First-principles data

When O1 Pb1 (space group #19) is calculated with DFT (PBEsol), the theoretical smallest direct gap is 1.827 eV. Experimentally, O1 Pb1 (P4/nmm) has a smallest direct gap of 2.84 eV (300 K, optical absorption).
When ordered InP₀.₅Sb₀.₅ (1 1 0) (space group #122) (6.6 Å thick film) is calculated with hybrid DFT (HSE06), the theoretical smallest direct gap is 1.177 eV.
When Cd1 Ga1 N1 O1 (0 1 0) (space group #29) (13.8 Å thick film) is calculated with HISS, the theoretical smallest direct gap is 2.465 eV.
We ran evGW0@r2SCAN on Al2 Ba1 Te4 (1 0 0) (space group #125) (4.2 Å thick film) and found that its theoretical smallest direct gap is 4.830 eV.
When Cd6 S1 Se4 Te1 (1 0 0) (space group #5) (6.5 Å thick film) is calculated with GW (G₀W₀@r2SCAN), the theoretical smallest direct gap is 3.211 eV.
When Cu1 Mg1 P1 (112̄0) (space group #186) (11.8 Å thick film) is calculated with SCAN+rVV10 (remark: doubtful: the cells may differ in a second way, such as a distortion that only some of them made, so their differences needn't come from the stated change), the theoretical smallest direct gap is 0.977 eV.
We ran hybrid DFT (HSE06) on the (100) surface of BaSrMgAs2 (space group Cmc21) (9.0 Å film) and found that its theoretical smallest direct gap is 1.111 eV.
When a sheet of Hf1 Pt2 S3 Se3 (space group #8) (2L) is calculated with r2SCAN+D3(BJ), the theoretical smallest direct gap is 1.062 eV.
When Cs1 H2 K1 Pd1 (1 1 0) (space group #107) (6.0 Å thick film) is calculated with hybrid DFT (HSE06), the theoretical smallest direct gap is 2.091 eV.
When a sheet of CuC₃NH₄I (space group #2) (2L) is calculated with SOGGA, the theoretical smallest direct gap is 1.178 eV.
We ran hybrid DFT (HSE06) on the (101) surface of BeAg2I4 (space group I-42m) (16.7 Å film) and found that its theoretical smallest direct gap is 3.774 eV.
When Ag2 Ge1 Hg1 Se4 (1 0 0) (space group #121) (11.8 Å thick film) is calculated with HISS+SOC, the theoretical smallest direct gap is 1.895 eV.
When the (100) surface of Cs2TiClBr5 (space group I4mm) (7.5 Å film) is calculated with hybrid DFT (HSE06), the theoretical smallest direct gap is 3.014 eV.
We ran HSE12 on C2 Cs1 N5 (0 0 1) (space group #15) (12.0 Å thick film) and found that its theoretical smallest direct gap is 6.098 eV.
When F6 Na2 Th1 (101̄0) (space group #150) (5.2 Å thick film) is calculated with hybrid DFT (HSE06), the theoretical smallest direct gap is 8.281 eV.
When Ag2 Hg1 S3 Si1 Te1 (0 1 0) (space group #8) (11.9 Å thick film) is calculated with DFT (PBEsol), the theoretical smallest direct gap is 1.150 eV.
We ran HLE17 on As1 Ga4 N1 P2 (112̄0) (space group #156) (7.4 Å thick film) and found that its theoretical smallest direct gap is 1.497 eV.
When Cs2 F4 Hg1 (0 0 1) (space group #139) (21.4 Å thick film) is calculated with N12-SX, the theoretical smallest direct gap is 5.066 eV.
We ran hybrid DFT (HSE06) on N2 Se1 Zr2 (space group #194) and found that its theoretical smallest direct gap is 2.480 eV.
We ran r2SCAN+D3(BJ) on the (10-10) surface of MgCdZnSe3 (space group P63mc) (10.8 Å film) and found that its theoretical smallest direct gap is 2.075 eV.
We ran hybrid DFT (HSE06) on As2 B2 Ga1 Sb1 (1 0 0) (space group #44) (3.5 Å thick film) and found that its theoretical smallest direct gap is 1.990 eV.
When Br2 K4 O1 (1 0 0) (space group #139) (12.8 Å thick film) is calculated with HSEsol+SOC, the theoretical smallest direct gap is 2.078 eV.
We ran HSE12s on LuTlPo2 (space group R-3m) and found that its theoretical smallest direct gap is 1.177 eV.
We ran DFT (LDA) on MgZnO2 (space group Pmmn) and found that its theoretical smallest direct gap is 2.972 eV. In experiments on MgZnO2 (alloy, P63mc), the band gap is 4.5 eV (film).